{"compound": "(110)-oriented indium phosphide surface", "system": "10.5-Å-thick slab", "method": "HSE06@PBE", "E_vac − E_VBM [eV]": 5.58, "observed": "ionisation energy = 5.85 eV ((110) face, photoemission)"}
{"compound": "ordered W0.5Mo0.5O3", "space_group": "Pmc21", "system": "two-dimensional crystal, N = 2 layers", "method": "r2SCAN+rVV10", "calculated minimum vertical band gap [eV]": 2.144}
{"compound": "(100)-oriented B11 CuTi surface", "system": "6.2-Å-thick slab", "method": "PBE", "average DOS within approximately ±0.2 eV of the Fermi level [states/eV per atom]": 1.107}
{"compound": "(10-10)-oriented AlSc2Li3As3I3 surface", "space_group": "P31m", "system": "6.0-Å-thick slab", "method": "PBE", "E_vac − E_VBM [eV]": 4.96}